First-principles data

When NiGa15Si8Te8 [C2] is calculated with r²SCAN+rVV10, the volume is 24.9 Å³ per atom.
When tetragonal MnRuSn4 [I422] is calculated with r2SCAN (remark: the magnetic order is undecided), the magnetization M is 0.56 μ_B/atom.
When tetragonal H2OSr [P4/nmm] is calculated with HSE06, the theoretical VBM–CBM gap is 4.25 eV.
When orthorhombic LiRh3 [Imm2] is calculated with r2SCAN, the D_calc is 9.91 g/cm³, the ΔE vs. competing phases is -35 meV/atom, the cohesive energy is 4.61 eV/atom and the D(E_F) is 0.80 per eV per atom.
We ran r²SCANh on tetragonal Bi7Ga16NbS32 [I4] and found that its volume is 24.6 Å³ per atom.
We ran r²SCAN+rVV10 on orthorhombic NbPRu [Pnma] and found that its incompressibility is 273 GPa.
We ran r²SCAN+rVV10 on triclinic cadmium orthoborate [P-1] and found that its magnetization M is 0.00 μ_B/atom.
We ran r2SCAN on HoCoGe [Pnma] and found that its root-mean-square band velocity at E_F is 1.82 10⁵ m/s, its plasma energy along the a direction is 1.74 eV, its plasma energy along the b direction is 2.53 eV and its c-axis plasma energy ħω_p is 2.01 eV.
We ran r2SCAN on GeS2 [I-42d] and found that its volume is 24.2 Å³ per atom. When it is measured, the volume is 22.88 Å³/atom (diffraction).
When the tetragonal Fe7Ga(112) surface [I4/mmm] is calculated with r2SCAN, the workfunction is 4.14 eV.
We ran r2SCAN on monoclinic Ba24FeO40Sn7 [C2] and found that its incompressibility is 46 GPa.
We ran r2SCAN on Zr3Te2S4 [P-3m1] and found that its ΔE_f is -1.52 eV/atom.
We ran the study of a defect (r²SCAN, against HSE06's band edges) on Rh_i in monoclinic SSc2Se2 [C2/m] and found that its E_f(defect) at E_F = (E_V + E_C)/2 for the most favorable chemical potentials is 1.11 eV and its interstitial E_f at E_F = E_g/2 (elemental chemical potential) is 1.11 eV.
We ran r2SCAN on Pt7MoN16 [R-3] and found that its incompressibility is 296 GPa.
When Cu2HfSe3 [C2/m] is calculated with HSE06 with spin-orbit coupling, the HSE06 direct–fundamental gap difference including SOC is 0.29 eV and the SOC-induced band gap narrowing (HSE06) is 0.06 eV.
We ran r2SCAN on rhombohedral AlBi15O56Zr16 [R-3m] (remark: with spin-orbit coupling) and found that its ΔE vs. competing phases is 101 meV/atom.
When monoclinic GaGe3Pd4 [Cm] is calculated with r2SCAN, the D_calc is 9.03 g/cm³, the ΔE vs. competing phases is 106 meV/atom, the cohesive energy is 4.23 eV/atom and the D(E_F) is 0.32 per eV per atom.
We ran r²SCANh on monoclinic CGa3N3Si [Pm] and found that its ΔE_f is -0.62 eV/atom.
We ran r2SCAN on the trigonal Au6Ca2Sb(11-20) surface [P-3m1] and found that its workfunction is 4.34 eV.
When the rhombohedral ordered SrSe0.75S0.25(01-18) surface [R-3m] is calculated with r²SCAN+rVV10, the specific surface energy is 0.52 J m⁻².
We ran r2SCAN on tetragonal IrNb [P4/mmm] and found that its shear modulus G is 110 GPa and its Young's modulus is 291 GPa. When IrNb (P4/mmm) is measured, the Young's modulus is 268 GPa (L1_0).
We ran r²SCAN+rVV10 on Sr3SbAs2 [P-62m] and found that its volume is 32.8 Å³ per atom.
We ran r2SCAN on the (111) surface of Cu [Fm-3m] and found that its meta-GGA (r2SCAN) adsorption energy for *S is -1.236 eV.
We ran the study of adsorption in BEEF-vdW (on RPBE's structures) on the (112) surface of CaMgAl3 [I-4m2] (slab: large) and found that its BEEF-vdW error estimate for E_ads(O) is 0.51 eV.